Q: What does AM05 give for RbAg₃S₂ in C2/m?
A: The average electron effective mass is 0.17 m0.

Q: What does DFT-LDA give for SrPb2Te3 in P-3m1 (remark: without LO-TO splitting)?
A: The highest Γ-point phonon frequency is 142 cm-1.

Task: estimate the SCAN+rVV10 result for PtCo₄Pd in P3m1 (constrained to the FeCo₄Pd lattice).
Answer: total magnetic moment per atom 1.31 μB/atom

Task: estimate the PET-MAD-S 1.6 (machine-learned potential) result for CuZr in R3̄m (remark: doubtful: it relaxed to a cell whose proportions differ from the given one's by over 8%).
Answer: ΔE_f 0.18 eV atom⁻¹

Task: estimate the HSE06 hybrid DFT result for ordered Cd₀.₄Zn₀.₆Se₀.₆Te₀.₄ in R3m (at 1 gigapascals).
Answer: computed band gap E_g 0.88 eV

Task: estimate the PET-MAD-S 1.6 (machine-learned potential) result for MgCd2SnO4 in Imm2 (at 15 GPa).
Answer: V/N 12.3 A^3/atom

Task: estimate the r2SCAN meta-GGA result for Y4Sb3Te in Pmm2.
Answer: V/N 30.6 A^3/atom

Q: What does DFT-LDA give for CoNi₄Al₅ in P3m1 (at 8 gigapascals)?
A: The electronic DOS in a window of about ±0.2 eV centered on the Fermi energy is 0.695 states/eV per atom, the spin polarization ratio near the Fermi energy is -19.50 % and the largest atomic spin magnetic moment is 0.809 μ_B.

Task: estimate the mBEEF result for Mn2S3 in R-3c (at 1.5 GPa).
Answer: total magnetic moment per atom 0.00 μB/atom

Q: What does HSE06 hybrid DFT give for Nb₃VPt₈ in Immm?
A: The V/N is 15.7 A^3/atom.

Task: estimate the SevenNet-0 (machine-learned potential) result for Ac₂HfN₂Se₂ in I4/mmm.
Answer: bulk elastic modulus 102 GPa

Task: estimate the rev-vdW-DF2 result for InAg₂Sn₄ in C2/m.
Answer: electronic DOS in a window of about ±0.2 eV centered on the Fermi energy 0.497 states/eV per atom

Experimentally, P (Cmce) at ambient pressure has a volume of 19.03 Å³/atom (293 K, diffraction).
Task: estimate the SCAN+rVV10 result for P (phosphorus) in R3̄m (at 6 gigapascals).
Answer: V/N 19.1 A^3/atom

Task: estimate the r²SCAN-L result for Co₂Ni₂Cu in R3m.
Answer: total magnetic moment per atom 0.90 μB/atom

Q: What does TM give for LiLa₂AuO₂Se₂ in P4̄m2?
A: The V/N is 18.8 A^3/atom.

When unstrained ScOF (P21/c) is measured, the volume is 11.46 Å³/atom (diffraction).
Task: estimate the r2SCAN meta-GGA result for monoclinic scandium oxyfluoride (+2% biaxial strain parallel to (001)).
Answer: V/N 11.8 A^3/atom